Computed values

Experimentally, Li2PdO2 (Immm) has a = 2.975, b = 3.74, c = 9.354 Å (diffraction, on the paper's own axes). Experimentally, unstrained Li2PdO2 (Li2CuO2 type, Immm) has a density of 4.85 g/cm³ (single crystal, X-ray density, single-crystal X-ray diffraction).
Q: What does PBEsol give for Li2PdO2 [Immm] (-2.25% uniaxial strain along [010])?
A: The lattice parameter a is 3.002 angstrom, the b is 3.680 angstrom, the unit cell dimension c is 9.172 angstrom, the density is 4.991 g/cc, the average nearest-neighbor distance is 1.921 angstrom and the shortest O–neighbor distance in the first coordination shell is 1.893 angstrom.

In the lab, unstrained SrGaSiH (P3m1) shows a = 4.188, c = 5.003 Å (diffraction).
Task: estimate the PBEsol result for SrGaSiH [P3m1] (ε_biax = +1% in the (0001) plane).
Answer: lattice parameter a 4.191 angstrom, unit cell dimension c 4.796 angstrom, density 4.244 g/cc, shortest Sr–neighbor distance in the first coordination shell 2.454 angstrom, longest Sr bond length in the first coordination shell 2.454 angstrom and lattice strain perpendicular to the (0001) planes -0.918 %

As measured, LiScS2 (R-3m) has a = 3.687, c = 18.318 Å (α-NaFeO2 type).
Task: estimate the PBEsol result for LiScS2 [R-3m].
Answer: lattice parameter a 3.650 angstrom, unit cell dimension c 18.03 angstrom, density 2.779 g/cc, average nearest-neighbor distance 2.574 angstrom, shortest Li–neighbor distance in the first coordination shell 2.618 angstrom and longest Li bond length in the first coordination shell 2.618 angstrom

Task: estimate the PBEsol result for HfWN2 [P-6m2].
Answer: lattice parameter a 2.918 angstrom, unit cell dimension c 5.850 angstrom, density 15.03 g/cc and average nearest-neighbor distance 2.189 angstrom

Task: estimate the r2SCAN result for InGaAlP3 [P3m1].
Answer: lattice parameter a 3.961 angstrom, unit cell dimension c 9.751 angstrom, density 3.816 g/cc and average nearest-neighbor distance 2.390 angstrom

Task: estimate the PBEsol result for MgZnO2 [P-4m2].
Answer: lattice parameter a 3.251 angstrom, unit cell dimension c 4.486 angstrom, density 4.263 g/cc and average nearest-neighbor distance 1.972 angstrom

Experiment gives CdCN2 (R-3m) at ambient pressure a = 3.532, c = 14.555 Å (diffraction).
Q: What does PBEsol give for CdCN2 [R-3m] (at a pressure of 5 GPa)?
A: The lattice parameter a is 3.451 angstrom, the unit cell dimension c is 14.51 angstrom, the density is 5.072 g/cc, the average nearest-neighbor distance is 1.503 angstrom, the shortest N–neighbor distance in the first coordination shell is 1.231 angstrom and the longest N bond length in the first coordination shell is 1.231 angstrom.

Q: What does PBEsol give for InAlN2 [R3m] (ε_biax = -1% in the (0001) plane)?
A: The lattice parameter a is 3.265 angstrom, the unit cell dimension c is 16.46 angstrom, the density is 5.567 g/cc, the average nearest-neighbor distance is 1.944 angstrom, the shortest Al–neighbor distance in the first coordination shell is 1.860 angstrom and the longest Al bond length in the first coordination shell is 1.968 angstrom.

Task: estimate the PBEsol result for GeC [R-3m] (-1.2% uniaxial strain along [0001]).
Answer: lattice parameter a 3.223 angstrom, unit cell dimension c 16.17 angstrom, density 5.798 g/cc, average nearest-neighbor distance 1.773 angstrom, shortest Ge–neighbor distance in the first coordination shell 1.992 angstrom and longest Ge bond length in the first coordination shell 1.992 angstrom

Measurements on ZrCu2In (Fm-3m) find a = 6.37 Å (diffraction).
Q: What does PBEsol give for Heusler ZrCu2In?
A: The lattice parameter a is 6.346 angstrom, the density is 8.658 g/cc and the average nearest-neighbor distance is 2.748 angstrom.

Measurements on ScPt (Pm-3m) find a = 3.268 Å (CsCl type).
Task: estimate the PBEsol result for B2 ScPt [Pm-3m].
Answer: lattice parameter a 3.261 angstrom, density 11.49 g/cc and average nearest-neighbor distance 2.824 angstrom

Q: What does PBEsol give for GaAlN2 [P3m1] (ε_biax = -1% in the (11-20) plane)?
A: The lattice parameter a is 3.130 angstrom, the unit cell dimension c is 5.049 angstrom, the density is 4.795 g/cc, the average nearest-neighbor distance is 1.899 angstrom, the shortest Ga–neighbor distance in the first coordination shell is 1.925 angstrom and the longest Ga bond length in the first coordination shell is 1.950 angstrom.

Experiment gives NaZnSb (tetragonal PbClF (Cu2Sb) type, P4/nmm) at ambient pressure a = 4.42, c = 7.478 Å (single crystal, 173 K, single-crystal X-ray diffraction).
Q: What does PBEsol give for NaZnSb [P4/nmm] (at a pressure of 2 GPa)?
A: The lattice parameter a is 4.328 angstrom, the unit cell dimension c is 7.233 angstrom, the density is 5.150 g/cc, the average nearest-neighbor distance is 2.852 angstrom, the shortest Sb–neighbor distance in the first coordination shell is 2.721 angstrom and the longest Sb bond length in the first coordination shell is 2.721 angstrom.

In experiments on NiSi2 (cubic, Fm-3m) at ambient pressure, a = 5.416 Å and the density is 4.83 g/cm³ (298 K).
Q: What does PBEsol give for NiSi2 [Fm-3m] (at 6 GPa)?
A: The lattice parameter a is 5.327 angstrom, the density is 5.048 g/cc, the average nearest-neighbor distance is 2.307 angstrom, the shortest Ni–neighbor distance in the first coordination shell is 2.307 angstrom, the longest Ni bond length in the first coordination shell is 2.307 angstrom and the ΔV/V0 is -3.421 %.

In the lab, Ba2SnO4 (I4/mmm) shows a = 4.14, c = 13.295 Å (K2MgF4 type). In the lab, Ba2SnO4 (I4/mmm) shows a density of 6.4 g/cm³ (nanostructure, experimental, nanocrystalline powder, hydrostatic in toluene).
Task: estimate the PBEsol result for Ruddlesden-Popper Ba2SnO4 [I4/mmm].
Answer: lattice parameter a 4.153 angstrom, unit cell dimension c 13.16 angstrom, density 6.691 g/cc and average nearest-neighbor distance 2.221 angstrom

Q: What does r2SCAN give for HfSiC2 [P-4m2] (+1.5% biaxial strain in the (001) plane)?
A: The lattice parameter a is 3.349 angstrom, the unit cell dimension c is 4.729 angstrom, the density is 7.220 g/cc, the average nearest-neighbor distance is 2.009 angstrom, the shortest Si–neighbor distance in the first coordination shell is 1.964 angstrom and the longest Si bond length in the first coordination shell is 1.964 angstrom.

In the lab, TaC (Fm-3m) shows a = 4.453 Å (polycrystal, X-ray diffraction) and a density of 14.5 g/cm³ (NaCl type, X-ray density).
Q: What does PBEsol give for rock-salt TaC [Fm-3m]?
A: The lattice parameter a is 4.440 angstrom, the density is 14.65 g/cc, the average nearest-neighbor distance is 2.220 angstrom and the mean nearest-neighbour (NN) distance of tantalum for a coordination number of 6 is 2.220 angstrom.

Q: What does PBEsol give for ScInN2 [P3m1]?
A: The lattice parameter a is 3.530 angstrom, the unit cell dimension c is 5.447 angstrom, the density is 5.305 g/cc, the average nearest-neighbor distance is 2.107 angstrom, the shortest In–neighbor distance in the first coordination shell is 2.145 angstrom and the longest In bond length in the first coordination shell is 2.174 angstrom.

Experimentally, GaN (wurtzite, P63mc) has a = 3.189, c = 5.186 Å (single crystal, 5e+19 carriers per cm³, 298 K, high-pressure grown platelets). Experimentally, GaN (wurtzite, P63mc) at ambient pressure has a density of 6.095 g/cm³ (300 K).
Task: estimate the PBEsol result for wurtzite GaN [P63mc] (at 8 GPa).
Answer: lattice parameter a 3.140 angstrom, unit cell dimension c 5.117 angstrom, density 6.363 g/cc, average nearest-neighbor distance 1.920 angstrom, shortest Ga–neighbor distance in the first coordination shell 1.920 angstrom and longest Ga bond length in the first coordination shell 1.926 angstrom

As measured, OsB2 (Pmmn) has a = 2.873 Å (powder XRD, on the paper's own axes). As measured, unstrained OsB2 (orthorhombic, Pmmn) has a density of 12.83 g/cm³ (theoretical density).
Q: What does PBEsol give for orthorhombic OsB2 [Pmmn] (-1.2% biaxial strain in the (010) plane)?
A: The lattice parameter a is 2.828 angstrom, the b is 4.707 angstrom, the unit cell dimension c is 4.014 angstrom, the density is 13.16 g/cc, the average nearest-neighbor distance is 1.937 angstrom and the shortest Os–neighbor distance in the first coordination shell is 2.153 angstrom.

When ZrC (cubic, Fm-3m) at ambient pressure is measured, a = 4.698 Å and the density is 6.6 g/cm³ (293 K).
Task: estimate the PBEsol result for rock-salt ZrC [Fm-3m] (at 2 GPa).
Answer: lattice parameter a 4.656 angstrom, density 6.792 g/cc, average nearest-neighbor distance 2.328 angstrom, shortest C–neighbor distance in the first coordination shell 2.328 angstrom, longest C bond length in the first coordination shell 2.328 angstrom and ΔV/V0 -0.825 %

Experiment gives CdO (Fm-3m) at ambient pressure a = 4.7 Å. Experiment gives CdO (rock-salt, Fm-3m) at ambient pressure a density of 8.15 g/cm³.
Task: estimate the r2SCAN result for monteponite (CdO) (at a pressure of 6 GPa).
Answer: lattice parameter a 4.648 angstrom, density 8.493 g/cc, average nearest-neighbor distance 2.324 angstrom, shortest Cd–neighbor distance in the first coordination shell 2.324 angstrom, longest Cd bond length in the first coordination shell 2.324 angstrom and ΔV/V0 -3.633 %

Task: estimate the r2SCAN result for WMoN2 [P3m1].
Answer: lattice parameter a 2.921 angstrom, unit cell dimension c 6.331 angstrom, density 10.93 g/cc and average nearest-neighbor distance 1.983 angstrom

Measurements on unstrained BeSO4 (I-4) find a = 4.49, c = 6.9 Å (diffraction). Measurements on unstrained BeSO4 (tetragonal, I-4) find a density of 2.443 g/cm³ (298 K).
Task: estimate the PBEsol result for BeSO4 [I-4] (-2% biaxial strain in the (001) plane).
Answer: lattice parameter a 4.437 angstrom, unit cell dimension c 7.009 angstrom, density 2.529 g/cc, average nearest-neighbor distance 1.505 angstrom, shortest Be–neighbor distance in the first coordination shell 1.621 angstrom and longest Be bond length in the first coordination shell 1.621 angstrom

Q: What does PBEsol give for Zn2STe [P-4m2] (ε_biax = +1.2% in the (001) plane)?
A: The lattice parameter a is 4.100 angstrom, the unit cell dimension c is 5.606 angstrom, the density is 5.118 g/cc, the average nearest-neighbor distance is 2.436 angstrom, the shortest Te–neighbor distance in the first coordination shell is 2.592 angstrom and the longest Te bond length in the first coordination shell is 2.592 angstrom.

Measurements on KTaO3 (Pm-3m) find a = 3.99 Å (cubic perovskite, 298 K) and a density of 6.97 g/cm³ (perovskite).
Task: estimate the PBEsol result for cubic KTaO3.
Answer: lattice parameter a 3.990 angstrom, density 7.006 g/cc and average nearest-neighbor distance 2.160 angstrom

Measurements on ZnS (F-43m) find a = 5.42 Å (β) and a density of 4 g/cm³ (sphalerite, 298 K).
Q: What does PBEsol give for zinc-blende ZnS [F-43m]?
A: The lattice parameter a is 5.351 angstrom, the density is 4.225 g/cc, the average nearest-neighbor distance is 2.317 angstrom, the shortest S–neighbor distance in the first coordination shell is 2.317 angstrom and the longest S bond length in the first coordination shell is 2.317 angstrom.

In experiments on Li (Im-3m), a = 3.47 Å (bcc) and the density is 0.53 g/cm³ (bcc, 298 K).
Task: estimate the PBEsol result for Li [Im-3m].
Answer: lattice parameter a 3.428 angstrom, density 0.572 g/cc and average nearest-neighbor distance 2.969 angstrom

In experiments on CdCl2 (R-3m) at ambient pressure, a = 3.846, c = 17.479 Å. In experiments on CdCl2 (hexagonal, R-3m) at ambient pressure, the density is 4.047 g/cm³ (298 K).
Task: estimate the PBE+D3(BJ) result for CdCl2 [R-3m] (at 1.5 GPa).
Answer: lattice parameter a 3.822 angstrom, unit cell dimension c 16.87 angstrom, density 4.277 g/cc, average nearest-neighbor distance 2.638 angstrom, shortest Cl–neighbor distance in the first coordination shell 2.638 angstrom and longest Cl bond length in the first coordination shell 2.638 angstrom

Experiment gives BaCuSF (P4/nmm) a = 4.123, c = 9.033 Å.
Q: What does PBEsol give for BaCuSF [P4/nmm]?
A: The lattice parameter a is 4.036 angstrom, the unit cell dimension c is 8.953 angstrom, the density is 5.737 g/cc and the average nearest-neighbor distance is 2.490 angstrom.

In the lab, GeO2 (P42/mnm) at ambient pressure shows a = 4.395, c = 2.86 Å (X-ray diffraction). In the lab, GeO2 (tetragonal, P42/mnm) at ambient pressure shows a density of 6.239 g/cm³ (298 K).
Task: estimate the PBEsol result for rutile GeO2 (at a pressure of 6 GPa).
Answer: lattice parameter a 4.384 angstrom, unit cell dimension c 2.874 angstrom, density 6.291 g/cc, average nearest-neighbor distance 1.876 angstrom, shortest Ge–neighbor distance in the first coordination shell 1.876 angstrom and longest Ge bond length in the first coordination shell 1.894 angstrom

When NbB2 (P6/mmm) is measured, a = 3.089, c = 3.303 Å (AlB2 type (C32), ideal composition, X-ray diffraction) and the density is 7000 kg/m³, or 7 g/cm³ (hexagonal).
Q: What does PBEsol give for AlB2-type NbB2 [P6/mmm]?
A: The lattice parameter a is 3.094 angstrom, the unit cell dimension c is 3.292 angstrom, the density is 6.967 g/cc, the average nearest-neighbor distance is 2.001 angstrom, the shortest Nb–neighbor distance in the first coordination shell is 2.429 angstrom and the longest Nb bond length in the first coordination shell is 2.429 angstrom.